First-principles data

Na7InS3 [No. 139], wavelength: 633, thickness: 10; DFT-PBEsol; minimum plasma frequency over polarization directions 0.00 eV; middle principal plasma frequency normalised by the highest 1; spectral width of the transparent region above the lowest plasmon frequency 0.49 eV; R(633 nm) 27 %; plasmonic quality factor −ε1/ε2 at 633 nm 0.00; lightness L* 44
BaB2O3F2 [No. 150]; r²SCAN, of the electrons alone, at long wavelengths; refractive index (RI) 1.660; refractive index anisotropy (Δn) 0.023
beta-Sn-type InSb; r²SCAN+rVV10, for the best-conducting or the mean polarisation; lowest plasmon energy for the electric field along the most conductive direction or averaged over directions 13.38 eV
GeP2Br2 [No. 4]; r²SCAN+rVV10; electron DOS mass 0.76 m0; smallest principal value of the conduction-band effective mass tensor 0.21 m0; electron effective mass in the heaviest direction 13.42 m0; energy of the next band above the CBM at the same k-point, relative to the CBM 0.43 eV; m*_DOS,h 1.60 m0; effective hole mass mh* along the direction of smallest mass 0.17 m0
KPtP [P213]; DFT-r2SCAN; r2SCAN resistivity of a square wire of width 8 nm at 300 K 65.5 μΩ·cm
SnF3 [Fm-3m]; DFT-r2SCAN; ρ_calc 3.54 g/cm³; decomposition energy ΔEd (compound minus competing phases) 36 meV per atom; crystal binding energy relative to isolated atoms 4.04 eV atom⁻¹
SrSeO3 [No. 11]; r²SCAN+rVV10; εs 10.3
Eu3Rh8B6 [No. 69]; DFT-r2SCAN; incompressibility 184 GPa
NaIr2Si2 [No. 139]; anisotropic Eliashberg theory in r²SCAN; anisotropic Migdal–Eliashberg critical temperature Tc calculated with r²SCAN 0.6 K
RbICl2 [No. 166]; r²SCAN+rVV10, averaged at 300 K; direction-averaged hole mass 1.37 m0
ordered SiNI0.5Cl0.5 [No. 4]; r²SCAN+rVV10; magnetic moment 0.00 μ_B/atom
spinel CuZr2S4; DFT-r2SCAN; E_f -1.55 eV atom⁻¹
SrAu4Cd2 [No. 139]; DFT-r2SCAN; average volume per atom 21.1 Å3/atom
Zr(SCN)2Cl2 [P-1]; DFT-r2SCAN; high-frequency dielectric constant ε∞ 3.97
Mg3MoN4 [No. 217]; DFT-r2SCAN; average volume per atom 10.1 Å3/atom
LiZn2BS4 [No. 31]; a switching path (energies and Berry phases in r²SCAN); intrinsic coercive field 47.8 MV/cm
KNaO [P4/nmm]; r²SCAN, of the electrons alone, at long wavelengths; refractive index (RI) 1.705; refractive index anisotropy (Δn) 0.029
cryolite-type Na3ScF6; DFT-HSE06; calculated band gap 9.42 eV
ErNb3C4 [No. 166]; a learned potential, on a structure that the potential relaxed and DFT didn't; volume after relaxation with a machine-learning interatomic potential instead of DFT 11.85 Å3/atom; MLIP formation energy (MLIP-relaxed structure, no DFT relaxation) -0.659 eV atom⁻¹; energy relative to competing phases from a machine-learning potential, on a geometry optimized with the potential but not with DFT -11 meV per atom
TlBiO2 [No. 6]; DFT-r2SCAN; calculated lowest direct bandgap 2.22 eV
LaZnSb2 [No. 129]; r²SCAN+rVV10; average volume per atom 26.1 Å3/atom
NaLaS2 [No. 166]; r²SCAN+rVV10; lowest Γ-point optical vibrational wavenumber 118 1/cm; maximum zone-center phonon frequency with LO-TO splitting 307 1/cm; wavenumber of the lowest infrared-active vibration 171 1/cm; Δn(0) 0.83
KGe [No. 63]; DFT-r2SCAN; average volume per atom 33.1 Å3/atom [experiment: KGe (P-43n): volume = 32.65 Å³/atom (296 K, diffraction)]
WMo2Te6 [R3m]; optB88-vdW; average volume per atom 26.3 Å3/atom
Cs2SnSb2 [No. 72]; DFT-HSE06; calculated lowest direct bandgap 1.40 eV
RbSn2Cl5 [No. 140]; r²SCAN, of the electrons alone, at long wavelengths; refractive index anisotropy (Δn) 0.257; refractive index (RI) 1.982
BaAu2Sb2 [P21/m]; r²SCAN+rVV10; E_f -0.67 eV atom⁻¹
RbI2 [No. 2]; DFT-r2SCAN; E_f -1.14 eV atom⁻¹
SrCaN [No. 160]; DFT-r2SCAN; ρ_calc 2.94 g/cm³; decomposition energy ΔEd (compound minus competing phases) 20 meV per atom; crystal binding energy relative to isolated atoms 3.66 eV atom⁻¹; DOS(EF) 0.27 per eV per atom
Ag2HgI4 [No. 121]; DFT-r2SCAN; magnetic moment 0.00 μ_B/atom
Sn3W8Se19 [No. 143]; DFT-r2SCAN; E_f -0.56 eV atom⁻¹
Y3CI4 [C2/m]; r²SCAN+rVV10; ρ_calc 5.35 g/cm³; decomposition energy ΔEd (compound minus competing phases) 28 meV per atom; crystal binding energy relative to isolated atoms 4.64 eV atom⁻¹; DOS(EF) 0.31 per eV per atom